First-principles data

Ti2P in #62 / r²SCAN / volume 14.7 Å³ per atom; vs measured: Ti2P (P-62m): volume = 14.75 Å³/atom (diffraction)
InSnSb in #156 / r2SCAN+rVV10 / volume 28.8 Å³ per atom